First-principles data

rhombohedral RbBeB$_{3}$O$_{6}$ (space group No. 146); hybrid DFT (HSE06); calculated VBM–CBM gap 7.35 eV
orthorhombic Ag$_{2}$GeS$_{3}$ (space group No. 36); HSEsol; calculated VBM–CBM gap 1.64 eV; vs measured: band gap 1.98 eV (optical absorption edge)
CaMn3Pt4O12 (space group Im-3); DFT (r2SCAN); calculated VBM–CBM gap 0.00 eV
tetragonal Hf$_{2}$Ni$_{2}$Sn (space group No. 127); DFT (r2SCAN); calculated VBM–CBM gap 0.00 eV
Lu2Hf5O13 (space group P1); r2SCANh; calculated VBM–CBM gap 5.91 eV
trigonal Nb$_{2}$Rh$_{6}$B (space group No. 164); DFT (r2SCAN); calculated VBM–CBM gap 0.00 eV
hexagonal NaMgP (space group No. 189); hybrid DFT (HSE06); calculated VBM–CBM gap 1.00 eV
triclinic BiB$_{2}$AsO$_{6}$ (space group No. 1); hybrid DFT (HSE06); calculated VBM–CBM gap 4.55 eV
monoclinic Ac$_{2}$NiH$_{6}$ (space group No. 11); DFT (r2SCAN); calculated VBM–CBM gap 0.84 eV
delafossite PdCrO$_{2}$; r2SCAN+U; calculated VBM–CBM gap 0.00 eV; vs measured: band gap 0 eV (delafossite, paramagnetic, metallic, no gap)
Eu7O7Br4 (space group R3m); DFT (PBE); calculated VBM–CBM gap 0.00 eV
orthorhombic Yb$_{3}$Hf$_{2}$O$_{7}$ (space group No. 36); hybrid DFT (HSE06); calculated VBM–CBM gap 2.19 eV
Li3TaS4 (space group I-42m); hybrid DFT (HSE06); calculated VBM–CBM gap 3.81 eV
Tl3SnSbSe4 (space group Cm); hybrid DFT (HSE06); calculated VBM–CBM gap 0.52 eV
orthorhombic SrHgSiS$_{4}$ (space group No. 40); hybrid DFT (HSE06); calculated VBM–CBM gap 2.95 eV
trigonal CaI$_{2}$ (space group No. 164); vdW-DF-cx; calculated VBM–CBM gap 3.46 eV; vs measured: band gap 6.0 eV
tetragonal CsPb$_{2}$BrF$_{4}$ (space group No. 123); hybrid DFT (HSE06); calculated VBM–CBM gap 3.59 eV
beta-Ni$_{3}$Sb; r2SCAN+rVV10; calculated VBM–CBM gap 0.00 eV
cubic Ca$_{3}$Pt$_{4}$Ga$_{4}$ (space group No. 217); DFT (r2SCAN); calculated VBM–CBM gap 0.00 eV
monoclinic Sb$_{2}$S$_{3}$ (space group No. 11); r2SCAN+rVV10; calculated VBM–CBM gap 0.95 eV; vs measured: Sb2S3 (orthorhombic layered stibnite, Pnma): band gap 1.73 eV (single crystal, UV-visible absorption)
TlBiOF2 (space group P4/nmm); hybrid DFT (HSE06); calculated VBM–CBM gap 4.29 eV
TlSc5S8 (space group C2/m); hybrid DFT (HSE06); calculated VBM–CBM gap 2.41 eV
orthorhombic NdSmO$_{3}$ (space group No. 36); hybrid DFT (HSE06) (remark: 4f levels left out); calculated VBM–CBM gap 4.35 eV
CsNa2Au3Bi2 (space group P-3m1); hybrid DFT (HSE06); calculated VBM–CBM gap 0.36 eV